Simulation summary

Formula	Symmetry	Case	Theory	Remark	Calculated band gap [eV]	experiment
Li4SnSiS6	P1	+1.5% uniaxial strain along [100]	HSE	-	3.6	-
NbSr3N3	Cmcm	-	r²SCAN	-	1.1	-
ordered Mg0.5Cd0.5S	P4/mmm	at 6 GPa	LDA (VWN)	-	0.0	-
Al5Mn2Mo	I4/mmm	-	HSEsol	-	0.0	-
MnLa2CdO6	R-3	-	HISS	-	4.0	-
FeSi-type MnSi	-	-	HSE	-	0.0	band gap 0 eV (a metal, no gap)
SnSb2O6	P-31m	-	GGA-PBEsol	-	1.0	-
UCs2O2Cl4	C2/m	+0.75% biaxial strain in the (001) plane	DD-RSH-CAM	-	7.1	-
ordered Mg0.375Hg0.125Zn0.5Se	P3m1	-1% biaxial strain in the (0001) plane	BEEF-vdW	-	0.6	-
Ga4SnSb2Te	Fmm2	-	DFT-LDA	-	0.0	-
AlRhCu2Ni2	Imm2	-	HISS	-	0.0	-
C14H16Sb2S6	P-1	at 4 GPa	HSEsol	-	0.9	-
IrNbCa2O6	Fm-3m	-	DD-r2SCANH	-	2.8	-
SnFeNa2Se4	I-4	-	HSE	not the ground state	2.0	-
L12 Pd3Fe	Pm-3m	-2.4% uniaxial strain along [110], other dimensions held	PBEsol+DMFT	-	0.0	unstrained Pd3Fe (Pm-3m): band gap 0 eV (a metal, no gap)
ordered NaHgAs0.5P0.5	P-4m2	-	TPSS	-	0.0	-
Cs3SF	Pm-3m	on the lattice of Rb3SF	GW (G₀W₀@r2SCAN)	-	4.4	-
Fe2AsI	R3m	at 1.5 GPa	DFT-LDA	-	0.0	-
Co3WTa	Cc	-	BLYP	-	0.0	-
Li2Ti7Nb6O30	P3	-1.5% uniaxial strain along [1-100]	r²SCAN	doubtful: the cell isn't fully relaxed	2.9	-
CoAu7	Fm-3m	on the lattice of Ir7Co	HSE	-	0.0	-
RhC6N6H3	P-31m	-1.2% biaxial strain in the (0001) plane	r²SCAN	-	5.7	-
GaFeV	I4mm	-	r2SCAN+SOC	-	0.0	-
SnPbO3	R-3	-	HSE	-	4.2	SnPbO3 (Fd-3m): band gap 2.8 eV (powder, UV-vis diffuse reflectance)